First-principles data

| crystal | symmetry | system | functional | remark | result | experimental value |
|---|---|---|---|---|---|---|
| Pb2SeTe | Pmn21 | (100) surface, 4.5 Å film | DFT-PBEsol | - | ionization energy 4.77 eV | - |
| Ni₃GaTe₂ | P6₃/mmc | - | HSE06+D3(BJ) | - | calculated band gap 0.00 eV | - |
| PtTiNb₂S₈ | P3m1 | V_Nb[0] (site 1 of 2), 36-atom cell | HSE06+D3(BJ) | - | density of states within about 0.4 eV of the Fermi level 0.288 states/eV per atom | - |
| Nb₉Mo₇ | Pm-3m | - | vdW-DF3-opt2 | - | density of states within about 0.4 eV of the Fermi level 0.770 states/eV per atom | - |
| Y₃Ir₂NiAl₃ | P-62m | - | HSEsol | - | density of states within about 0.2 eV of the Fermi level 0.475 states/eV per atom | - |
| K₂P₃ | Fmmm | - | hybrid DFT (HSE06) | - | lattice constant a 8.668 Å; lattice constant b 9.393 Å; lattice constant c 14.38 Å | a = 8.551, b = 9.29, c = 14.148 Å (single crystal, 100 K, single-crystal X-ray diffraction, on the paper's own axes) |
| Y₃Pd₂Mg | P4/mmm | - | hybrid DFT (HSE06) | - | calculated band gap 0.00 eV | - |
| TaCu₅ | P4/mmm | - | DFT-PBEsol | without LO-TO splitting | top optical phonon 254 cm-1 | - |
| HfSb | P2₁3 | - | hybrid DFT (HSE06) | - | density of states within about 0.4 eV of the Fermi level 0.324 states/eV per atom; shear modulus (Hill average) 63.86 GPa; Young's modulus (Hill average) 162.8 GPa; elastic constant C11 234.9 GPa; elastic constant C12 62.89 GPa; elastic constant C44 52.24 GPa | - |
| SrGeF6 | Fm-3m | - | r²SCAN-L | - | calculated band gap 6.67 eV | - |
| Ti₂Co₃Al₃ | P4mm | - | DFT-PBEsol | - | density of states within about 0.4 eV of the Fermi level 0.635 states/eV per atom | - |
| SrSn₂Ge₂ | - | (11-20)-cut slab, about 10 Å thick (on the ordered crystal's own axes) | hybrid DFT (HSE06) | doubtful: this k-mesh is coarse for a metal | work function 3.77 eV | - |